Q: What does PET-OMat-S+D3(BJ) (machine-learned potential) give for AlGaInAs3 in Cm, no. 8?
A: The min. optical phonon freq. at Γ (imag. as negative) is 55.18 cm⁻¹.

Q: What does PBE give for a two-dimensional (2D) nanosheet of TaFeSe4?
A: The a-axis lattice constant is 3.423 Å, the unit-cell edge length b is 5.661 Å, the avg. NN distance rNN is 2.456 Å, the vertical distance between the top and bottom atoms is 3.357 Å, the minimum distance from Fe to its nearest neighbors is 2.434 Å and the longest Fe–neighbour distance in the first coordination sphere is 2.440 Å.

Task: estimate the PBEsol result for CuS in Fm-3m, no. 225.
Answer: E_f -0.2 eV per atom
Experimentally, CuS (P63/mmc) has a formation enthalpy of -53.14 kJ/mol (298 K).

Task: estimate the PBE result for Ni3Pd in P-6m2.
Answer: magnetic moment 0.6 μB/atom
When Ni0.75Pd0.25 (alloy, Fm-3m) is measured, the saturation moment per atom is 0.59 μB.

Q: What does PET-OMAD-S (machine-learned potential) give for NiPtSi2 in Pmc21, no. 26 (pressure: 5 GPa) (remark: without LO-TO splitting)?
A: The highest phonon wavenumber at q = 0 (without LO–TO splitting) is 423 cm⁻¹.

Task: estimate the PET-MAD-S 1.6 (machine-learned potential) result for Pd2LaGe2 in I4/mmm, no. 139 (remark: without LO-TO splitting).
Answer: highest phonon wavenumber at q = 0 (without LO–TO splitting) 208 cm⁻¹

Q: What does PBEsol give for Al5P4As in Imm2 (remark: doubtful)?
A: The static dielectric constant ε0 is 11.

Task: estimate the vdW-DF-cx result for Ti2SrBaO6 in Pmm2, no. 25 (uniaxial strain ε = +2.25% along [100]).
Answer: strain energy Es 4.794 meV per atom and uniaxial tensile stress (negative in compression) 5.477 GPa